{"formula": "baddeleyite-type TiO2", "sg": "P21/c", "case": "+3% biaxial strain in the (001) plane, other dimensions held", "xc": "HSE06 hybrid DFT", "calculated lowest direct bandgap [eV]": 4.066, "strain energy E_s [meV per atom]": 20.63, "direction-averaged in-plane stress σ_ip (positive for tension) [GPa]": 9.261, "experimental value": "unstrained TiO2 (anatase, I41/amd): smallest direct gap = 3.98 eV (experiment quoted from earlier work)"}
{"formula": "In2Al3P4As", "sg": "R3m, No. 160", "xc": "DFT (PBEsol)", "hole effective mass (harmonic mean over directions) [m_0]": 0.249}
{"formula": "Na2Mg2SbAs", "sg": "P4/nmm, No. 129", "case": "m/n superlattice, m = 2, n = 2", "xc": "r2SCAN meta-GGA", "mass density [g/cc]": 3.212, "average nearest-neighbor distance [Å]": 2.879, "length of lattice vector a [Å]": 4.528, "c-axis length [Å]": 14.69, "average distance between Sb and its 9 nearest neighbours [Å]": 3.122, "average distance between As and its 9 nearest neighbours [Å]": 3.028}
{"formula": "fluorite-type silicon dioxide", "xc": "HSE06 hybrid DFT", "calculated energy band gap [eV]": 3.6, "experimental value": "SiO2 (amorphous): band gap = 8.9 eV (approximate)"}
{"formula": "Nb4AuAlC2", "sg": "P-6m2, No. 187", "xc": "PET-MAD-S 1.6 (machine-learned potential)", "atomic volume [Å³ per atom]": 15}
{"formula": "CsRbK2Au2Sb2", "sg": "Pm, No. 6", "case": "-0.5% equibiaxial strain in (001)", "xc": "HSE06 hybrid DFT", "calculated energy band gap [eV]": 1.6}
{"formula": "Ba5Sb4O15", "sg": "P-3m1, No. 164", "xc": "DFT (PBEsol)", "elastic constant C44 [GPa]": 47.08, "VRH Poisson's ratio": 0.282, "isotropic aggregate V_P [km s⁻¹]": 5.237, "S-wave velocity of the polycrystalline material [km s⁻¹]": 2.887, "Debye temperature (elastic) [K]": 395.1}
{"formula": "K4SeTe", "sg": "R-3m, No. 166", "xc": "MACE-MPA-0 (machine-learned potential)", "elastic constant C44 [GPa]": 8.15, "ω_max(Γ) of the simulation cell [1/cm]": 124.8, "VRH Poisson's ratio": 0.262, "isotropic aggregate V_P [km s⁻¹]": 2.936, "S-wave velocity of the polycrystalline material [km s⁻¹]": 1.667, "Debye temperature (elastic) [K]": 158.2}
{"formula": "AgIr2Cu", "sg": "P4/mmm", "case": "on the lattice of RuIr2Cu", "xc": "PBEsol+SOC", "DOS within ~0.2 eV of E_F [states/eV per atom]": 1.472, "avg. Fermi velocity v_F [10⁵ m/s]": 2.835}
{"formula": "CaTiV2O8", "sg": "I-4m2, No. 119", "xc": "DFT (PBEsol)", "elastic constant C13 [GPa]": 94.37, "elastic constant C33 [GPa]": 338.9, "elastic constant C44 [GPa]": 20.07, "VRH Poisson's ratio": 0.372, "isotropic aggregate V_P [km s⁻¹]": 7.316, "S-wave velocity of the polycrystalline material [km s⁻¹]": 3.303}
{"formula": "KCu4P3", "sg": "R-3m, No. 166", "xc": "PET-OMat-S (machine-learned potential)", "lowest ω_opt(Γ) (< 0 if imaginary) [1/cm]": 65.59}
{"formula": "SO2Cl2", "sg": "Fdd2", "case": "at 2 GPa", "xc": "vdW-DF-cx", "remark": "without LO-TO splitting", "ω_max(Γ) [1/cm]": 1331}
{"formula": "Ga5P3Sb2", "sg": "R3m, No. 160", "case": "ε_biax = +3% in the (11-20) plane, all other strains zero", "xc": "HSE06 hybrid DFT", "calculated energy band gap [eV]": 0.0}
{"formula": "CsRbLi2TiSe4", "sg": "P2, No. 3", "xc": "r2SCAN meta-GGA", "atomic volume [Å³ per atom]": 30}
{"formula": "Mg2Hg2TeSe3", "sg": "Fmm2", "xc": "PET-MAD-S 1.6 (machine-learned potential)", "atomic volume [Å³ per atom]": 30}
{"formula": "SiSn", "sg": "I212121", "xc": "GFN1-xTB (tight binding)", "remark": "doubtful: it relaxed to a cell whose proportions differ from the given one's by over 8%", "atomic volume [Å³ per atom]": 25}
{"formula": "WGe2 (tungsten digermanide)", "sg": "Fddd, No. 70", "xc": "DFT (PBEsol)", "DOS within ~0.2 eV of E_F [states/eV per atom]": 0.460, "orientationally averaged unscreened plasma frequency [eV]": 3.999, "direction-averaged ρλ [10⁻¹⁶ Ω m²]": 15.82}
{"formula": "La2PtNiZn4", "sg": "Amm2", "xc": "PBEsol+DMFT", "calculated energy band gap [eV]": 0.0}
{"formula": "Sc3Sn", "sg": "P63/mmc, No. 194", "xc": "CHGNet 0.3.0 (machine-learned potential)", "atomic volume [Å³ per atom]": 23}
{"formula": "Ca2MgO3", "sg": "P-3m1, No. 164", "xc": "r²SCAN+D4", "electron effective mass [m_0]": 0.68}
{"formula": "LiBC4P4", "sg": "P-43m, No. 215", "xc": "DFT (PBEsol)", "heat of formation [eV per atom]": 0.9}
{"formula": "CsKAgAs", "sg": "Ama2, No. 40", "xc": "DFT-LDA", "calculated energy band gap [eV]": 0.9}
{"formula": "Au2AgZn", "sg": "Pm, No. 6", "xc": "r2SCAN meta-GGA", "lowest ω_opt(Γ) (< 0 if imaginary) [1/cm]": 22.79}
{"formula": "Ag2CdGeSeTe3", "sg": "Cm, No. 8", "case": "uniaxial [100] strain of -1%", "xc": "vdW-DF-C09", "remark": "doubtful: the gap is so narrow that the bands may be crossed or inverted", "calculated lowest direct bandgap [eV]": 0.143}